DFT results

DFT-r2SCAN gives tetragonal ordered Ga0.5Al0.5P in #115 an atomic volume of 20.4 A^3/atom.
GFN1-xTB (tight binding) gives tetragonal ordered AlAs0.8Sb0.2 in #82 an atomic volume of 22.3 A^3/atom.
SevenNet-0 (machine-learned potential) predicts that tetragonal Al4Ru2Ti5Sc in #107 has an atomic volume of 16.2 A^3/atom.
optPBE-vdW gives orthorhombic MoTa7 in #65 an atomic volume of 18.0 A^3/atom.
DFT-r2SCAN predicts that trigonal Ga2Ni3Mn in #164 (+1.5% (0001) biaxial strain) has an atomic volume of 12.3 A^3/atom.
MACE-MPA-0 (machine-learned potential) gives Sr2Ru4Si2AsP in Amm2 (-3% uniaxial strain along [010]) an atomic volume of 18.4 A^3/atom.
DFT-r2SCAN gives bcc tantalum metal (-1% (111) biaxial strain) an atomic volume of 17.9 A^3/atom. In the lab, unstrained Ta (Im-3m) shows a volume of 18.06 Å³/atom (diffraction).
DFT (LDA) predicts that rhombohedral Cu2MgBa in #166 has an atomic volume of 22.8 A^3/atom.